First-principles data

1. face-centered cubic palladium: DFT (PBEsol) ħω_p (directional average) 7.485 eV, direction-averaged ρλ 4.071 10⁻¹⁶ Ω m² [expt.: plasma energy 5.5 eV]
2. fcc Ir [Fm-3m]: DFT (PBE) ħω_p (directional average) 10.38 eV, direction-averaged ρλ 3.746 10⁻¹⁶ Ω m², VRH Poisson's ratio 0.239, polycrystalline longitudinal elastic wave velocity v_l 5.420 km s⁻¹, speed of sound (shear waves, polycrystal) 3.172 km s⁻¹, Debye temperature from elastic wave velocities 429.3 K [expt.: Poisson's ratio 0.26, longitudinal speed of sound 5380 m/s, or 5.38 km/s (fcc, 293 K), transverse speed of sound 3050 m/s (fcc), Debye temperature 420 K (calorimetric, limit T to 0 K); Ir (Fm-3m): product of resistivity and mean free path 3.8 10⁻¹⁶ Ω m² (film, 295 K, by Fuchs' model, Fuchs-Sondheimer fit of resistivity against thickness)]
3. Pt [Fm-3m]: WC ħω_p (directional average) 8.473 eV, direction-averaged ρλ 3.579 10⁻¹⁶ Ω m² [expt.: plasma energy 5.15 eV (fcc, optical)]
4. 3C-elemental silver: DFT-LDA ħω_p (directional average) 8.956 eV, direction-averaged ρλ 8.660 10⁻¹⁶ Ω m² [expt.: plasma energy 9.2 eV (optical constants)]
5. L12 Ni3Pd [Pm-3m]: DFT (PBEsol) ħω_p (directional average) 7.000 eV, direction-averaged ρλ 4.307 10⁻¹⁶ Ω m², ΔE_mix vs. Fm-3m Ni and Fm-3m Pd 31.93 meV per atom, VRH Poisson's ratio 0.307, polycrystalline longitudinal elastic wave velocity v_l 5.820 km s⁻¹, speed of sound (shear waves, polycrystal) 3.068 km s⁻¹
6. YHg [Pm-3m]: DFT (PBE) ħω_p (directional average) 4.434 eV, direction-averaged ρλ 12.67 10⁻¹⁶ Ω m²
7. Ru [Fm-3m]: DFT (PBEsol) ħω_p (directional average) 10.68 eV, direction-averaged ρλ 3.483 10⁻¹⁶ Ω m², VRH Poisson's ratio 0.258, polycrystalline longitudinal elastic wave velocity v_l 6.953 km s⁻¹, speed of sound (shear waves, polycrystal) 3.973 km s⁻¹, Debye temperature from elastic wave velocities 553.9 K [expt.: Ru (P63/mmc): product of resistivity and mean free path 5.06 10⁻¹⁶ Ω m² (film, by Fuchs' model, Fuchs-Sondheimer fit of resistivity against thickness), longitudinal speed of sound 6728 m/s, or 6.728 km/s (polycrystal, 293 K); Ru (hcp, P63/mmc): Poisson's ratio 0.25 (298 K, annealed), transverse speed of sound 3740 m/s; Ru (hexagonal, P63/mmc): Debye temperature 600 K]
8. PtAu [P4/mmm]: DFT (PBE) ħω_p (directional average) 6.871 eV, intraband plasma energy for polarisation parallel to the basal plane 7.082 eV, Drude plasma energy ħω_p along the c axis 6.427 eV, direction-averaged ρλ 7.588 10⁻¹⁶ Ω m², ρλ figure of merit for basal-plane transport 6.968 10⁻¹⁶ Ω m², ρλ product along [001] 9.233 10⁻¹⁶ Ω m²